rev-vdW-DF2 predicts that W3NbS3Se5 (P3m1) has a formation energy of -0.77 eV/atom.
r2SCAN+rVV10 predicts that Ti2Sb2TeSe (Imm2) (remark: doubtful: it includes the strain energy of another functional's geometry) has a formation energy of -0.67 eV/atom.
LAK predicts that Zr3AlC (Pm-3m) (+1% biaxial strain in the (001) plane) has a density of states within about 0.2 eV of the Fermi energy of 0.423 states/eV per atom.
SCAN+rVV10 predicts that AgSb2Te4 (R-3m) (remark: doubtful) has a density of states within about 0.2 eV of the Fermi energy of 0.482 states/eV per atom.
r²SCAN predicts that Sc4AsP3S8Se8 (C2) has an average distance from the Sc site to its 4 nearest neighbors of 2.631 angstrom.
HSE predicts that Sn6Ge5Si (P3m1) has a calculated E_gap of 0.00 eV.
GGA-PBEsol gives Ir5Ni3Nb4 (Pm) a density of states within about 0.4 eV of the Fermi energy of 1.027 states/eV per atom.
r2SCAN+D3(BJ)-ATM gives C12H4F4Cl2O2 (P-1) an atomic volume of 12.5 A^3/atom.
PET-OMat-S (machine-learned potential) predicts that Au4Pd3La2 (Fmmm) ((100) biaxial strain, ε∥ = -3%, ε⊥ = 0) has an energy difference ΔE with respect to the unstrained lattice of 32.83 meV/atom and a direction-averaged in-plane stress σip (positive for tension) of -9.337 GPa.
r2SCAN+D3(BJ) gives Hf3Te2 (I4/mmm) (+2.25% uniaxial strain along [100]) a density of states within about 0.2 eV of the Fermi energy of 0.400 states/eV per atom, an energy difference ΔE with respect to the unstrained lattice of 3.777 meV/atom and a tension-positive uniaxial stress of 2.406 GPa.
HSE12 predicts that Ru2CrY2 (Immm) (remark: doubtful: it relaxed to a cell whose proportions differ from the given one's by over 8%) has an atomic volume of 19.2 A^3/atom.
r²SCAN predicts that LuY7C3N (R3m) (P = 3 GPa) has a unit cell dimension a of 7.070 angstrom, a lattice parameter c of 17.75 angstrom, a density of 5.493 g/cm^3, a mean nearest-neighbour distance of 2.425 angstrom, a shortest C–X distance (X in the first shell) of 2.397 angstrom and a maximum distance from C to its first-shell neighbors of 2.465 angstrom.
HSE06+D3(BJ) gives C10H8Cl2F2N2Pt (P-1) (P = 1.5 GPa) a calculated E_gap of 3.65 eV.
AM05 predicts that Fe2O3 (Ia-3) has a calculated E_gap of 0.00 eV. Experiment gives it a band gap of 1.9 eV (β).
r²SCAN gives Al2SrBaF10 (Imm2) an atomic volume of 14.9 A^3/atom.
SCAN+rVV10 predicts that ZnMgS2 (P3m1) has a conduction-band effective mass of 0.22 m_0.
DFT-LDA predicts that CsCl-type FeRh (lattice fixed to that of RhGa) has a density of states within about 0.2 eV of the Fermi energy of 1.249 states/eV per atom, an average Fermi velocity of 2.862 10⁵ m/s, a spin polarization near the Fermi level of -63.89 %, a modulus of rigidity (Hill average) of 73.02 GPa, a VRH Young's modulus of 194.5 GPa and an elastic modulus C11 of 247.6 GPa. When unstrained FeRh (Pm-3m) is measured, the Young's modulus is 170 GPa (measured Young's modulus).
DFT-LDA gives SiBr4 (I-43m) a calculated lowest direct band-gap energy E_dir of 4.305 eV.
optB86b-vdW predicts that NiPt2Co3 (P3m1) (lattice fixed to that of Ru3Pt2Ni) has a net magnetic moment μ of 1.10 Bohr magnetons per atom.
r²SCAN predicts that SrCaSn2O6 (P4/mmm) (remark: doubtful) has a direction-averaged hole mass mh (harmonic mean) of 1.035 m_0.
MACE-MPA-0 (machine-learned potential) gives Ni4Nb3 (I4/mmm) (remark: without LO-TO splitting) a maximum zone-center phonon frequency (no LO-TO splitting) of 204 1/cm.
r²SCAN gives C6H12N3OP (R3m) (P = 2 GPa) a conduction-band effective mass of 0.96 m_0.
optB86b-vdW predicts that cubic GeTe (Fm-3m) has an atomic volume of 26.9 A^3/atom. Measurements on GeTe (Fm-3m) find a volume of 26.81 Å³/atom (diffraction).
BEEF-vdW gives Ni4Pt2FeMn (Pmm2) (under biaxial strain of +1.6% in the (001) plane) a density of states within about 0.2 eV of the Fermi energy of 0.740 states/eV per atom, a spin polarization near the Fermi level of -34.52 % and a largest local magnetic moment (spin contribution) of 3.469 Bohr magnetons.
GGA-PBEsol predicts that BeRbAs (P6_3/mmc) has an incompressibility of 41 GPa.
PET-OMat-S (machine-learned potential) gives TiNiSi2 (P4/mmm) a modulus of rigidity (Hill average) of 51.44 GPa, a VRH Young's modulus of 137.9 GPa and a Poisson's ratio (Hill) of 0.341.
GGA-PBEsol gives AgC2N3 (Pnma) (P = 6 GPa) a conduction-band effective mass of 0.63 m_0.
r²SCAN predicts that Sr2V2O7 (C2/m) has a direction-averaged hole mass mh (harmonic mean) of 2.933 m_0.
r²SCAN gives BaLa5Se8 (I-4) a density of 6.236 g/cm^3, a mean nearest-neighbour distance of 3.059 angstrom, a unit cell dimension a of 9.222 angstrom, a lattice parameter c of 9.166 angstrom and an average distance from the Se site to its 9 nearest neighbors of 3.297 angstrom.
r²SCAN predicts that CaPd3Ge (Imma) has a θD from the mean sound velocity of 225.5 K.
r²SCAN gives BaHfV2O8 (P-3m1) (remark: doubtful) a direction-averaged hole mass mh (harmonic mean) of 2.141 m_0.
mTASK gives Pd2La2O7 (Fd-3m) (lattice fixed to that of La2Ni2O7) a calculated lowest direct band-gap energy E_dir of 1.678 eV.